Simulation summary

As$_{6}$SSe$_{4}$Te$_{4}$, nanosheet by GGA-PBEsol (remark: doubtful) -> ionization potential (IP) 5.18 eV
rock-salt AlP [No. 225] by GFN1-xTB (tight binding) -> cell volume per atom 17.4 Å3/atom
ordered Sn$_{0.5}$Ge$_{0.5}$O$_{2}$ [No. 14], +1% (001) biaxial strain by rigid-ion Morse (force field) -> total energy per atom referenced to zero strain 2.981 meV atom⁻¹, average of the two in-plane principal stresses (tension taken as positive) 4.430 GPa
Cd$_{3}$STe$_{2}$ [No. 119], -1% (100) biaxial strain by GGA-PBE -> lattice parameter c 18.77 angstrom, crystallographic density D$_{x}$ 5.415 g/cm^3, ⟨d$_{NN}$⟩ 2.715 angstrom, minimum distance from S to its nearest neighbors 2.608 angstrom, maximum first-shell bond length around sulfur 2.622 angstrom, strain perpendicular to the (100) plane 0.905 %
Y2GeSiO7 [Cm], +1.5% uniaxial strain along [001], other dimensions held by vdW-DF-cx -> theoretical band gap E$_{g}$ 4.30 eV
BaHfS3 [Pm-3m] by r²SCAN -> directionally averaged hole effective mass (harmonic mean) 0.589 m0
TiWO5 [Amm2], +4.5% uniaxial strain along [001] by GGA-PBEsol (remark: doubtful) -> electronic density of states near the Fermi level (within about 0.2 eV) 0.090 states/eV per atom
Sb [No. 141] by GGA-PBE -> cell volume per atom 30.2 Å3/atom; vs experiment: Sb (R-3m): volume = 30.14 Å³/atom (diffraction)
BaF2 [Fm-3m], on the lattice of SrF2 by GW (G0W0@PBE) -> theoretical minimum vertical band gap 10.45 eV; vs experiment: unstrained BaF2 (fluorite, Fm-3m): smallest direct gap = 11.0 eV (single crystal, Γ15-Γ1 interband transition, above exciton peak, reflection spectra)
Cs$_{2}$RbVF$_{7}$ [No. 127] by r²SCAN -> net spin moment 0.09 μB/atom
gamma-Si$_{3}$N$_{4}$ by GGA-PBEsol -> theoretical band gap E$_{g}$ 3.28 eV; vs experiment: band gap = 4.8 eV (cubic spinel, powder, soft X-ray absorption and emission spectroscopy)
BaEuPbP$_{2}$ [No. 36] by PBE+U -> cell volume per atom 30.8 Å3/atom